At the evGW@r2SCAN level, tetragonal MgZn2O3 (I4/mmm) (at 3 gigapascals) shows a calculated band gap of 4.55 eV. In the lab, MgZn2O3 (alloy, P63mc) shows a band gap of 3.99 eV (film, optical transmission).
According to DFT (r2SCAN), orthorhombic TaRh (Cmcm) has a calculated band gap of 0.00 eV. In the lab, TaRh (phase not stated) shows a band gap of 0 eV (a metal, no gap).
At the DFT (r2SCAN) level, rhombohedral KHBr2 (R-3m) (in the KHCl2 lattice) shows a calculated band gap of 5.41 eV.
According to hybrid DFT (HSE06), orthorhombic InAgSn8 (C222) has a calculated band gap of 0.00 eV.